Simulation summary

Formula; Symmetry; Case; Method; Volume [Å³ per atom]; measured
thallium arsenic selenide (Tl3AsSe3); R3m; pressurized to 2 GPa; WC; 25.9; Tl3AsSe3 (R3m) at ambient pressure: volume 28.50 Å³/atom (diffraction)